Calculated properties

We ran EAM (force field) on the Ag-Cu compound Ag2Cu3 (C2/m, no. 12) and found that its lowest zone-centre optic mode frequency (negative when imaginary) is 107.3 cm⁻¹.

We ran PBEsol on La4Ru4Si3Ge (I4mm, no. 107) (1.5 GPa) and found that its V/N is 21 Å3/atom.

We ran HSE06 on fluorite-type PtSn2 ((110) biaxial strain, ε = -1.2%) and found that its lowest zone-centre optic mode frequency (negative when imaginary) is 127.5 cm⁻¹.

We ran PBEsol on Li2HgSnSeTe3 (Cm, no. 8) (+0.8% axial strain in the [010] direction) and found that its lowest zone-centre optic mode frequency (negative when imaginary) is 30.64 cm⁻¹.

We ran rVV10 on 1T-TaSe2 (P-3m1) (+1.6% uniaxial strain along [11-20]) and found that its N(E) within ~0.2 eV of EF is 0.581 states/eV per atom, its average electron speed at the Fermi level is 4.731 10⁵ m/s, its strain-induced change in total energy is 2.153 meV/atom and its uniaxial tensile stress (negative in compression) is 1.764 GPa.

We ran HSE06 on potassium metaaluminate (C2, no. 5) and found that its calculated minimum direct band gap is 5.040 eV.

We ran r2SCAN on the Ru-Ni-Ag compound RuNi2Ag (R-3m, no. 166) and found that its formation enthalpy is 0.3 eV per atom.

We ran SG4 on Sc2MgSi2 (scandium magnesium silicide) (P4/mbm, no. 127) (in the Sc2AlSi2 lattice) (remark: doubtful) and found that its N(E) within ~0.2 eV of EF is 0.381 states/eV per atom.

We ran r2SCAN+rVV10 on In4AlPAs4 (R3m, no. 160) and found that its harmonic average of the effective mass of holes over crystal directions is 0.114 m₀.

We ran WC on Na2InGaS4 (sodium indium gallium sulfide) (I-4, no. 82) and found that its formation enthalpy is -1.0 eV per atom.

We ran MACE-MPA-0 (machine-learned potential) on Nb4B2SnTe (P-6m2, no. 187) (+1.2% axial strain in the [11-20] direction) and found that its strain-induced change in total energy is 1.288 meV/atom and its uniaxial tensile stress (negative in compression) is 2.074 GPa.

We ran PET-OMat-S (machine-learned potential) on the Mg-Y-Ga compound MgY4Ga3 (P4/mmm, no. 123) and found that its V/N is 24 Å3/atom.

When MgBiS2Br (C2/m, no. 12) is calculated with LDA, the calculated energy gap is 2.1 eV.

When BaSiSe3 (C2/m, no. 12) is calculated with r2SCAN+rVV10 (remark: doubtful: it includes the strain energy of another functional's geometry), the formation enthalpy is -1.3 eV per atom.

We ran r2SCAN on the Li-Mg-Pt-Bi compound LiMgPtBi (F-43m, no. 216) and found that its calculated energy gap is 0.0 eV.

When Nb4InZnC2 (niobium indium zinc carbide) (P-6m2, no. 187) is calculated with r2SCAN, the ρ is 7.870 g/cm3, the average distance from each atom to its closest neighbor is 2.370 Å, the lattice parameter a is 3.165 Å, the c is 14.00 Å and the mean Zn-site bond distance (CN = 12) is 3.008 Å.

In experiments on unstrained AgInSe2 (I-42d), the volume is 27.00 Å³/atom (diffraction). When AgInSe2 (R-3m) (+1.5% biaxial strain in the (11-20) plane) is calculated with HSE06, the V/N is 23 Å3/atom.

When ZnCdOS (Cc, no. 9) is calculated with HSE06, the ρ is 5.308 g/cm3, the average distance from each atom to its closest neighbor is 2.133 Å, the lattice parameter a is 7.449 Å, the b lattice parameter is 7.468 Å, the c is 6.149 Å and the lattice parameter β (conventional cell) is 124.3 deg.

We ran r2SCAN on the Ca-Y-Cu-Ga compound CaYCuGa (F-43m, no. 216) and found that its N(E) within ~0.2 eV of EF is 0.523 states/eV per atom, its average electron speed at the Fermi level is 5.339 10⁵ m/s, its Drude ħω_p (rms average over x, y and z) is 4.718 eV and its direction-averaged ρλ is 12.96 10⁻¹⁶ Ω m².

We ran TM on HfWS2Se2 (C2/m, no. 12) (in the HfTiS2Se2 lattice) and found that its N(E) within ~0.2 eV of EF is 0.663 states/eV per atom.

When K2NiF4-type Rb2MgF4 is calculated with HSE06, the V/N is 17 Å3/atom.

We ran PBEsol+U on MgV2O6 (C2/m) (+1.6% biaxial strain in the (001) plane, other dimensions held) (remark: doubtful: this method may have relaxed the cell to another structure than the given one) and found that its calculated energy gap is 2.8 eV.

When ZrRuN (zirconium ruthenium nitride) (P4/nmm, no. 129) is calculated with PBEsol, the formation enthalpy is -1.1 eV per atom.

When In4GaAs4Sb (I-4m2, no. 119) is calculated with PET-OMAD-S (machine-learned potential), the V/N is 28 Å3/atom.

When VW2CN2 (C2, no. 5) is calculated with r2SCAN+D3(BJ)-ATM, the N(E) within ~0.2 eV of EF is 0.343 states/eV per atom.

When Ta2HfSi6 (C222) is calculated with r2SCAN, the electron-phonon coupling constant λ is 0.255 and the 300 K electron mean free path is 17.12 nm.

In experiments on unstrained MnAl (τ (L1_0), P4/mmm), the density is 5.2 g/cm³. In experiments on unstrained MnAl (τ, tetragonally distorted CsCl type, P4/mmm), a = 2.77, c = 3.54 Å. When τ-manganese aluminum (+0.5% axial strain in the [100] direction) is calculated with r2SCAN, the c is 3.637 Å, the ρ is 5.048 g/cm3, the average distance from each atom to its closest neighbor is 2.648 Å, the smallest first-neighbour distance of manganese is 2.648 Å, the maximum first-shell Mn–neighbour separation r_max is 2.728 Å and the ⟨ε⊥⟩ is -0.184 %.

We ran r2SCAN on the Ta-Au compound TaAu (Pmmn, no. 59) and found that its N(E) within ~0.2 eV of EF is 0.442 states/eV per atom, its average electron speed at the Fermi level is 4.717 10⁵ m/s, its G_VRH is 78.04 GPa, its Young's modulus (Voigt–Reuss–Hill average) is 208.2 GPa, its Hill-averaged Poisson ratio is 0.334 and its speed of sound (longitudinal, polycrystalline) is 4.187 km/s.

When the Sr-Sc compound Sr2Sc (R-3m, no. 166) is calculated with AM05, the V/N is 40 Å3/atom.

When Cs2PtH2 (cesium platinum hydride) (I4/mmm, no. 139) is calculated with HSE06, the calculated energy gap is 2.3 eV.

When PbCd4Se5 (lead cadmium selenide) (Imm2, no. 44) ([100]–[010] shear strain: +3.6%) is calculated with HSE06, the average distance from each atom to its closest neighbor is 2.686 Å, the smallest first-neighbour distance of cadmium is 2.652 Å and the maximum first-shell Cd–neighbour separation r_max is 2.714 Å.

When the Ba-Sr-Pd compound Ba2Sr3Pd (Immm, no. 71) ((001) biaxial strain, ε = -0.8%) is calculated with r2SCAN, the V/N is 51 Å3/atom.